Calculated properties

WTe$_2$, 2D slab by PBEsol -> theoretical VBM–CBM gap 1.22 eV
2H-AlN by PBE0 -> theoretical VBM–CBM gap 6.14 eV [measured: band gap = 6.2 eV (2H, direct)]
trigonal SiC (P3m1), biaxially strained by +1.5% in the (0001) plane by PBE -> theoretical VBM–CBM gap 1.70 eV [measured: unstrained SiC (6H, P63mc): band gap = 3.02 eV (298 K)]
ZnSnO3 (C2/m), +1.2% uniaxial strain along [010] by PBE -> theoretical VBM–CBM gap 0.72 eV [measured: ZnSnO3 (phase not stated): band gap = 3.5 eV (1e+20 carriers per cm³)]
Ga3P2N (Cc), +2% uniaxial strain along [100] by HSE06@PBE -> theoretical VBM–CBM gap 1.83 eV
trigonal HgZnSe$_2$ (P3m1) by RPBE -> theoretical VBM–CBM gap 0.00 eV
α-quartz SiO$_2$ (P3$_2$21) by HSE06 -> theoretical VBM–CBM gap 7.51 eV [measured: band gap = 9.0 eV (quartz, approximate)]
monoclinic Sn$_3$SiO$_8$ (P2), under uniaxial strain of +3% in the [100] direction by PBE -> theoretical VBM–CBM gap 1.42 eV
high-temperature Ru$_2$Ge$_3$, +1.5% biaxial strain in (001), no Poisson relaxation by r2SCAN -> theoretical VBM–CBM gap 0.41 eV [measured: unstrained Ru2Ge3 (high-temperature, P-4c2): band gap = 0.34 eV (thermal gap)]
trigonal CdZn$_3$S$_4$ (P3m1) by HSE06@PBE -> theoretical VBM–CBM gap 2.69 eV [measured: Cd0.25Zn0.75S (alloy, P63mc): band gap = 3.2 eV (film, optical absorption)]
C15 ZrNi$_2$ by PBEsol -> theoretical VBM–CBM gap 0.00 eV
GeSi5 (Pmma) by GW (G0W0@PBE) -> theoretical VBM–CBM gap 1.03 eV
phenacite-type Ge$_3$N$_4$, initialized in the P63 phase by PBEsol -> theoretical VBM–CBM gap 1.98 eV
hexagonal Hf$_7$V (P-6m2), biaxially strained by +2% in the (0001) plane by PBEsol (remark: doubtful) -> theoretical VBM–CBM gap 0.00 eV
orthorhombic MoPt$_2$Si$_3$ (Pmc2$_1$), under uniaxial strain of +2% in the [100] direction by r2SCAN -> theoretical VBM–CBM gap 0.00 eV
hexagonal InS (P-6m2) by HSE06@PBE -> theoretical VBM–CBM gap 1.46 eV [measured: InS (Pnnm): band gap = 1.9 eV (single crystal, 300 K, optical measurements)]